First-principles data

ErLuH2O2 in P-4m2 | r2SCAN | mass density 9.04 g cm⁻³ | E$_{hull}$ (compound itself excluded from the hull) -6 meV/atom
VO$_{2}$ in P4/nmm, no. 129 | r2SCAN+U | B$_{0}$ 75 GPa; vs lab value: VO2 (monoclinic M1, P21/c): bulk modulus 194 GPa (single crystal, 300 K, single-crystal XRD equation of state)